formula & symmetry & system & theory & calculated E$_{gap}$ [eV] & experimental value \\
\hline
PdAuNiSn$_2$ & P3m1 & +0.5% equibiaxial strain in (10$\bar{1}$0) & HSE06 & 0.0 & - \\
Na$_2$Cu$_2$SeTe & P$\bar{6}$m2 & - & HSEsol & 0.6 & - \\
AgTlSe2 & R-3m & +1.2% biaxial strain in the (11-20) plane & r²SCAN & 0.0 & unstrained AgTlSe2 (phase not stated): band gap 0.7 eV \\
MgNb$_2$O$_6$ (magnesium niobate) & Amm2 & in the unit cell of MgV$_2$O$_6$ & vdW-DF3-opt2 & 3.2 & unstrained MgNb2O6 (Pbcn): optical gap 4.2 eV (single crystal, 15 K, optical absorption edge) \\
TaAl & P$\bar{6}$m2 & - & HSE12s+SOC & 0.0 & TaAl (phase not stated): band gap 0 eV (metallic, no gap) \\
Y$_2$Sc$_2$GaN$_5$ & Immm & - & HLE16 & 1.0 & - \\
Cd$_4$S$_3$Se & I4/mmm & ε_[100] = -2%, uniaxial & HISS & 1.2 & - \\
Mn$_2$Pt$_3$Cu & P4/mmm & - & LDA & 0.0 & - \\
GaAlAsSb & P3m1 & - & HSE06 & 0.9 & - \\
In2SSeTe & #9 & - & r2SCANh & 2.0 & - \\
CaInGaTe2S2 & P1 & - & HSE06 & 2.8 & - \\
In$_2$NSb & Pmc2$_1$ & - & PBEsol+D3(BJ) & 0.0 & - \\